First-principles data

trigonal RbHgScF6 (space group P312)
functional: SevenNet-l3i5 (machine-learned potential)
E_form: -2.9 eV atom⁻¹

trigonal B3GaP4 (space group P3m1)
functional: PBEsol
bulk modulus B: 133 GPa

orthorhombic SnSSe (space group I2_12_12_1)
functional: PET-MAD-S 1.6 (machine-learned potential)
average κL at 300 K: 2.034 W/(m·K)
directionally averaged lattice thermal conductivity at 300 K without isotope scattering: 2.073 W/(m·K)

rock-salt aluminium nitride, -1.5% biaxial strain in the (111) plane, other dimensions held
functional: PBEsol
strain energy per atom: 8.933 meV/atom
mean in-plane normal stress in the tension-positive convention: -11.74 GPa

rhombohedral ordered GeS0.4Se0.6 (space group R-3m)
functional: BLYP
remark: doubtful: it includes the strain energy of another functional's geometry
E_form: -0.1 eV atom⁻¹

orthorhombic ordered BaSe0.5S0.25Te0.25 (space group Pmmm)
functional: HSE06
average nearest-neighbor distance around S (CN = 6): 3.257 Å

YHfRuIr (space group I4/mmm)
functional: r2SCAN+SOC
E_form: -0.8 eV atom⁻¹

monoclinic Ca2TaNbO7 (space group Cm)
functional: HSE06
remark: doubtful: it includes the strain energy of another functional's geometry
mixing energy relative to Ca2Nb2O7 and Ca2Ta2O7 in the C2/m structure: 0.020 meV/atom

orthorhombic Mg3MoP4 (space group Pmn2_1), +0.5% uniaxial strain along [100]
functional: optB86b-vdW
calculated band gap: 0.7 eV

trigonal Ti3V3C4Si2 (space group P3m1)
functional: r2SCAN
e-ph resistivity at 300 K (I ∥ ab): 15.18 μΩ·cm
phonon-limited resistivity along the c axis at 300 K: 58.40 μΩ·cm
electron-phonon interaction constant lambda: 0.289
conduction-electron mean free path at 300 K: 11.14 nm

orthorhombic IrNiGeSi (space group Pmn2_1)
functional: PBEsol
cell volume per atom: 14 Å³/atom

rhombohedral YInSTe (space group R3m)
functional: PBEsol
static relative permittivity: 25

trigonal InSCl (space group P3m1)
functional: LDA
calculated band gap: 1.6 eV

tetragonal BaY2Ag3 (space group P4/mmm)
functional: r2SCAN
E_form: -0.3 eV atom⁻¹

Ag2CdGeS4 (space group I-42m)
functional: r2SCAN
lowest q = 0 optical phonon frequency ν_opt (minus sign if imaginary): 34.86 cm-1

alpha-silver aluminium oxide, -0.75% uniaxial strain along [1-100]
functional: WC
calculated min. direct gap: 2.804 eV

orthorhombic La3In2 (space group Immm), -2.4% biaxial strain in the (010) plane
functional: PET-OMAD-S (machine-learned potential)
remark: without LO-TO splitting
maximum zone-center phonon frequency (no LO-TO splitting): 157 cm-1

orthorhombic Na2PbSb2 (space group Ibam)
functional: PET-OMat-S (machine-learned potential)
remark: without LO-TO splitting
maximum zone-center phonon frequency (no LO-TO splitting): 178 cm-1

θ-TaN (space group P-6m2)
functional: PBEsol
cell volume per atom: 11 Å³/atom
observed: volume 10.78 Å³/atom (diffraction)

trigonal RbTlHfF6 (space group P312), on the lattice of CsTlHfF6
functional: PBEsol
lowest q = 0 optical phonon frequency ν_opt (minus sign if imaginary): 13.69 cm-1
average ε∞: 2.091
isotropically averaged refractive index n(λ → ∞): 1.446
birefringence n∥ − n⊥ relative to the optic axis: -0.095

hexagonal diamond elemental silicon (space group P6_3/mmc), +3% shear strain between [1-100] and [0001]
functional: PBEsol
calculated min. direct gap: 0.927 eV
observed: unstrained Si (Fd-3m): smallest direct gap 3.5 eV (298 K, at zone centre)

orthorhombic NaK2TlBr4 (space group Cmmm)
functional: AM05
hole effective mass mh* harmonically averaged over directions: 2.055 m_0

orthorhombic CaZnAuAl (space group Cmc2_1)
functional: PBEsol
remark: without LO-TO splitting
maximum zone-center phonon frequency (no LO-TO splitting): 274 cm-1

rhombohedral Sc3N2 (space group R-3m)
functional: PBEsol
lowest q = 0 optical phonon frequency ν_opt (minus sign if imaginary): 138.8 cm-1